Simulation summary

According to strained cells' levels (r2SCAN, without spin-orbit coupling), CdCu₂SSe₃Si [Cm] has a deformation potential Ξ of the conduction band of 5.8 eV.
According to r2SCAN meta-GGA, Be₃Te₄Zn [P-43m] has a crystal density of 5.19 g/cc, an E_compound − E_competing phases of 16 meV per atom and a cohesive energy (E_coh) of 3.22 eV atom⁻¹.
According to HSE06 hybrid DFT, BaSrMgTeO6 [P4/nmm] has a ΔH_f of -2.34 eV atom⁻¹.
According to r2SCAN+rVV10, AgAsPtS₂ [Cmc2₁] has a net magnetization of 0.00 μB/atom.
At the perturbation theory (r2SCAN) level, GaN₃Sr₃ [P6₃/m] (temperature: 900, bands: hse06, carriers: holes, doping: 19) shows an ε_∞ used in AMSET of 6.1.
According to r2SCAN+U, Cd₂O₈Pd₃ [C2/m] has an incompressibility of 137 GPa.
At the r2SCAN meta-GGA level, Ca₂InO₆Ta [R3] shows a ΔH_f of -2.96 eV atom⁻¹.
According to r2SCAN meta-GGA, monoclinic C₅Nb₆ [C2/m] has a r2SCAN resistivity of a square wire of width 8 nm at 300 K, including any spin-orbit correction of 44.2 micro-ohm cm, a r2SCAN Drude scattering time τ of electrons at 300 K, including any SOC correction of 10.2 fs, a phonon-limited resistivity at 77 K from the Ziman formula (r2SCAN, including any spin-orbit correction) of 2.87 micro-ohm cm, a plasma frequency (r2SCAN, with any SOC correction) of 3.73 eV, a temperature coefficient of the phonon-limited resistivity at 300 K (r2SCAN, with any spin-orbit correction) of 0.455 % per K and a ratio of worst-direction to best-direction resistivity in r2SCAN, after any SOC correction of 1.52.
At the r2SCAN meta-GGA level, As₂CaCu₂ [I4/mmm] shows a net magnetization of 0.00 μB/atom.
At the phonons at Γ and the response to a field (r2SCAN) level, Mg3BN3 [P63cm] (temperature: 900, bands: hse06, carriers: holes, doping: 19) shows a low-frequency dielectric constant used as input to AMSET of 8.4 and an effective polar-optical-phonon (POP) energy of 67 meV.
According to first-order quasi-harmonic phonons in HSE06 (with r2SCAN's k-mesh correction), CaLu₂O₄ [Pnma] has a HSE06 equilibrium volume at 300 K with phonon contributions of 13.46 Å3/atom and a fraction of the positive expansion contribution compensated by NTE modes (mode Grüneisen parameter γ_i < 0) at 300 K, calculated with HSE06 of 0.00 %. Measurements on it find a volume of 13.29 Å³/atom (diffraction).
At the self-consistent phonons (a learned potential corrected by r2SCAN, on DFT's structure as the potential relaxed it when warm) level, BaPb [Cmcm] (temperature: 300) shows an onset temperature of phonon stability (SCPH, ML potential corrected to r²SCAN) of 0.0 K and an anharmonicity measure σ^A at 300 K without zero-point motion (SCPH, r2SCAN-corrected potential) of 0.24.